{"formula": "Ga2TeS", "sg": "R3m", "case": "2 GPa", "xc": "HSE06+D3(BJ)", "mean atomic volume [Å^3/atom]": 24}
{"formula": "Sc2RuIn", "sg": "P4/mmm", "xc": "DFT-PBEsol", "mean atomic volume [Å^3/atom]": 19, "experiment": "volume 19.23 Å³/atom (293 K, diffraction)"}